Simulation summary

PtCu (space group P-6m2) | PET-MAD-S 1.6 (machine-learned potential) | E_f: -0.16 eV/atom
CdInAlO4 (space group Cm), neutral In vacancy, under -1.6% of biaxial strain in the (11-20) plane (on the ordered crystal's own axes), 28-atom cell, from the pure elements | MACE-MPA-0 (machine-learned potential) | defect formation energy: 7.56 eV
AgTaS3 (space group Cmcm, no. 63), point defect Zr_Ta, 1 out of 6 | PBE | lattice parameter along the a axis: 3.440 angstrom | cell parameter along the b axis: 14.14 angstrom | c: 7.820 angstrom | ⟨d⟩ from the doped site to its 8 NNs: 2.643 angstrom | volumetric strain based on volume per atom: 0.677 %
Mg2TiGeO6 (space group R3, no. 146) | PBE | bulk modulus B: 163 GPa
SnGeSi4 (space group Imm2, no. 44), (010) slab, 8.1 Å film with H-terminated surfaces | PBE | calculated E_g: 0.89 eV
TiAl (space group C2/m), (001) surface, 17.3 Å film | optB86b-vdW | electronic density of states near the Fermi level (within about 0.2 eV): 0.818 states/eV per atom
Zn4S3Se (space group P3m1, no. 156), point defect V_Zn× (site 2 of 4), 32 atoms per supercell | PBEsol | total magnetic moment per cell: 0.001 μB | largest single-site spin moment (m_max): 0.000 μB
Ta2Se4S (space group Cm, no. 8) | PBE+D3(BJ) | electronic density of states near the Fermi level (within about 0.4 eV): 0.373 states/eV per atom
thortveitite-type yttrium pyrosilicate, point defect Ga_Si, 25% Ga doping | PBE | lattice parameter along the a axis: 6.900 angstrom | cell parameter along the b axis: 9.218 angstrom | c: 4.899 angstrom | ⟨d⟩ from the doped site to its 4 NNs: 1.841 angstrom | volumetric strain based on volume per atom: 3.720 %
Pt2GeSi (space group Pmc21, no. 26), (010) slab, thickness t = 18.1 Å | PET-OMat-S (machine-learned potential) | surface energy σ: 1.48 J m-2
Ga3AlO6 (space group Cm, no. 8) | PBEsol | atomic volume: 10.3 Å³ per atom
TiNbGeSi3 (space group C2, no. 5), (100) slab, thickness t = 6.3 Å | PBEsol | surface energy σ: 2.09 J m-2
HfZr7N8 (space group C2/m, no. 12), point defect V_Zr× (site 4 of 4), 32 atoms per supercell | PBE | electronic density of states near the Fermi level (within about 0.4 eV): 0.282 states/eV per atom
In5P2AsSb2 (space group R3m), (11-20) surface, 8.7 Å film | r2SCAN+rVV10 (remark: doubtful: it includes the strain energy of another functional's geometry) | surface energy σ: 0.57 J m-2
wurtzite aluminum antimonide, (10-10) slab, thickness t = 15.2 Å | HSE06@PBE | calculated lowest direct band-gap energy E_dir: 1.692 eV; vs observed: bulk AlSb (zincblende, F-43m): smallest direct gap = 2.3 eV (0 K, at zone centre)
Zr2Ti3N5 (space group I4/mmm, no. 139) | WC | electronic density of states near the Fermi level (within about 0.4 eV): 0.404 states/eV per atom
NbMoN2 (space group P-6m2, no. 187) | PET-MAD-S 1.6 (machine-learned potential) (remark: without LO-TO splitting) | maximum zone-center phonon frequency (no LO-TO splitting): 713 cm-1
Sb8Te5S7 (space group Pm, no. 6) | HSE06@PBE | calculated E_g: 0.75 eV
Hf2CoNi3Si4 (space group C222) | PBEsol | E_f: -0.83 eV/atom
cubic antiperovskite Ca3NP | MACE-MPA-0 (machine-learned potential) | atomic volume: 21.3 Å³ per atom; vs observed: volume = 21.16 Å³/atom (diffraction)
HfZrS6, two-dimensional crystal | vdW-DF2 | electron affinity χ: 5.04 eV
Fe2SnSi (space group P-6m2, no. 187) | PBEsol | net spin moment: 0.54 μB/atom
MgIn2S4 (space group I41/amd), Ag substituting for Mg, 1 in 4 | PBE (remark: doubtful: it includes the strain energy of another functional's geometry) | substitution energy E_sub: 3.31 eV
MgSnSSe (space group R3m, no. 160) | HSE06@PBE | calculated lowest direct band-gap energy E_dir: 1.008 eV
CoCuAl (space group I4mm), (110) surface, 4.0 Å film | r2SCAN | electronic density of states near the Fermi level (within about 0.2 eV): 0.672 states/eV per atom | near-E_F spin polarization: -29.60 % | largest single-site spin moment (m_max): 1.583 μB
SnGeO4 (space group Pmn21, no. 31) | r2SCAN (remark: doubtful: it includes the strain energy of another functional's geometry) | E_f: -1.83 eV/atom
CaCo2As2 (space group I4/mmm, no. 139), point defect Cu_Co, 1 out of 10 | r2SCAN | electronic density of states near the Fermi level (within about 0.4 eV): 0.468 states/eV per atom | near-E_F spin polarization: -4.46 % | total magnetic moment per cell: 8.625 μB | largest single-site spin moment (m_max): 1.109 μB
NbSn3S8 (space group P-3m1, no. 164), two-dimensional crystal, 2-layer slab | vdW-DF-C09 (remark: doubtful: the cells may differ in a second way, such as a distortion that only some of them made, so their differences needn't come from the stated change) | electron work function: 5.82 eV
La5Pb3Cl (space group P63/mcm, no. 193), point defect V_Cl×, 36-atom supercell, referenced to the pure elements | MACE-MPA-0 (machine-learned potential) | defect formation energy: 3.97 eV
MgZnSSe (space group P3m1, no. 156) | PBE | bulk modulus B: 54 GPa
sodium tetraselenophosphate (Na3PSe4) (space group P-421c, no. 114), (100) slab, thickness t = 11.1 Å | PBE | surface energy σ: 0.21 J m-2
sodium thallide (NaTl) (space group Fd-3m, no. 227) | r2SCAN+SOC | electronic density of states near the Fermi level (within about 0.2 eV): 0.191 states/eV per atom | mean carrier speed at the Fermi energy: 4.441 10⁵ m/s